Computed values

Crystal; Symmetry; Case; Method; Result; lab value
ordered Si0.5Sn0.5; Imm2; -1.5% uniaxial strain along [001]; GFN1-xTB (tight binding); volume 28.6 Å³ per atom; -
rubidium hexachlorotitanate; R-3; on the lattice of Rb2ZrCl6; HSE06; calculated smallest direct gap 3.662 eV; -
Rb2LiIrBr6; P-3m1; +2.4% biaxial strain in the (11-20) plane; LDA; volume 28.0 Å³ per atom; -
lanthanum scandate; R-3; on the lattice of LaYO3; DD-RSH-CAM; calculated smallest direct gap 6.687 eV; unstrained LaScO3 (Pnma): band gap 6.0 eV (onset of optical conductivity)